Y3Pt2Hg3 (space group P-62m) by SevenNet-0 (machine-learned potential) -> formation energy per atom -0.84 eV atom⁻¹
CoPt2Cu (space group P4/mmm) by PBEsol -> lowest zone-center optical phonon frequency (negative if imaginary) 87.50 cm^-1
Tl4SSe (space group C2/m), -2.4% biaxial strain in the (010) plane by HSE03 -> theoretical bandgap energy 0.00 eV
LiSc2BiO6 (space group R3), -2.25% biaxial strain in the (0001) plane, other dimensions held by BEEF-vdW -> theoretical bandgap energy 2.09 eV
YScSe (space group P4/nmm), -1.6% biaxial strain in the (001) plane by LDA -> DOS within ~0.2 eV of EF 0.811 states/eV per atom
Y2Ga3 (space group Cmcm) by PET-OMat-S (machine-learned potential) -> formation energy per atom -0.66 eV atom⁻¹
ZrIr2SiGe (space group I4mm), -3% uniaxial strain along [001] by SOGGA11 -> average volume per atom 16.2 Å³/atom
C6H14P4O4Te2 (space group P-1), +1.2% biaxial strain in the (001) plane by rVV10 -> average volume per atom 13.9 Å³/atom
Hg2MgSTe2 (space group I-4m2) by PET-MAD-S 1.6 (machine-learned potential) (remark: without LO-TO splitting) -> ω_max(Γ) 275 cm^-1
ScPt2Ge (space group Cmcm) by r2SCAN -> formation energy per atom -1.05 eV atom⁻¹
Ni5GaAs (space group P4/mmm) by LDA -> average volume per atom 11.5 Å³/atom
C2H6N10S2 (space group P-1), -1% biaxial strain in the (001) plane by r2SCAN+D3(BJ) -> E(ε) − E(0) 0.332 meV atom⁻¹, mean in-plane normal stress in the tension-positive convention -0.517 GPa
W3CrO12 (space group Cm), at 20 GPa by rev-vdW-DF2 (remark: doubtful) -> CBM effective mass 1.19 m₀
CsAcTe2 (space group P63/mmc) by PBEsol -> formation energy per atom -1.47 eV atom⁻¹
Heusler FeCo2Ge, (110) in-plane biaxial strain of -3%, no out-of-plane cell relaxation by SOGGA (remark: doubtful: the average over energy may be far from the value at the Fermi level itself, and can even change the other way) -> DOS within ~0.2 eV of EF 1.227 states/eV per atom
ordered Ba0.5Sr0.5O2 (space group C2/m), 12 GPa by rSCAN -> theoretical direct gap Eg,dir 2.951 eV
FePb2C6As6 (space group P-31m) by LDA -> average volume per atom 19.7 Å³/atom
ScNi2Pt2Au (space group Imm2), +1.6% (001) biaxial strain by r2SCAN -> longest center-to-vertex distance in the Sc coordination polyhedron 3.145 Å, ε⊥ (normal to the (001) plane) -1.619 %
gadolinium dicarbide (space group C2/c) by PET-OMat-S (machine-learned potential) -> isotropic shear modulus μ (Hill approximation) 44.29 GPa, modulus of elasticity (Hill average) 113.7 GPa, Poisson's ratio from the Hill-averaged bulk and shear moduli 0.284, vL (polycrystal) 4.644 km s⁻¹, isotropic aggregate VS 2.551 km s⁻¹, Debye temperature from elastic constants 345.3 K
OsPt4Ni3 (space group I4/mmm) by AM05 -> DOS within ~0.2 eV of EF 1.618 states/eV per atom, DOS spin polarization near EF -30.10 %, largest local magnetic moment (spin contribution) 0.524 μ_B
D023 MnPd3 (space group I4/mmm), -4.5% biaxial strain in the (001) plane, other dimensions held by r2SCAN -> DOS within ~0.2 eV of EF 0.656 states/eV per atom, DOS spin polarization near EF -23.91 %, largest local magnetic moment (spin contribution) 4.079 μ_B, E(ε) − E(0) 75.36 meV atom⁻¹, mean in-plane normal stress in the tension-positive convention -20.50 GPa; vs experiment: unstrained MnPd3 (I4/mmm): ordered moment = 4 μB (powder, for Mn, neutron diffraction)
ordered Ta0.75Nb0.25Ru (space group I4/mmm) by PET-MAD-S 1.6 (machine-learned potential) -> average volume per atom 15.8 Å³/atom
Ba2SeH2 (space group I4/mmm), under uniaxial strain of +0.8% in the [100] direction by PET-MAD-S 1.6 (machine-learned potential) -> E(ε) − E(0) 0.352 meV atom⁻¹, longitudinal stress in uniaxial tension (+) or compression (−) 0.595 GPa
Ti2Ag (space group I4/mmm) by HSE06 -> DOS within ~0.2 eV of EF 0.382 states/eV per atom, average Fermi velocity 5.270 10⁵ m/s
Ba2Cu2Cd2Te5 (space group C2/m) by PBEsol+D3(BJ) (remark: doubtful: it relaxed to a cell whose proportions differ from the given one's by over 8%) -> formation energy per atom -0.70 eV atom⁻¹
Li3NbS2Se2 (space group Cmm2), +1.6% (100) biaxial strain by PBEsol (remark: doubtful) -> mh* (harmonic average over directions) 1.780 m₀
pyrochlore calcium pyrotantalate, -1% (001) biaxial strain by r2SCAN -> CBM effective mass 0.70 m₀
NiPd5Si3 (space group I-4m2) by PBEsol -> lowest zone-center optical phonon frequency (negative if imaginary) 80.99 cm^-1
CoPdZrSi2 (space group F222), ordered, space group I-4m2 by PET-OMat-S (machine-learned potential) -> average volume per atom 14.8 Å³/atom
Ru4CoCu3Al8 (space group Amm2) by optPBE-vdW -> formation energy per atom -0.52 eV atom⁻¹
lithium aluminum diselenide (space group I-42d) by SevenNet-0 (machine-learned potential) -> formation energy per atom -1.10 eV atom⁻¹
ordered CuCNSe0.5S0.5 (space group Pm) by PET-MAD-S 1.6 (machine-learned potential) -> incompressibility 49 GPa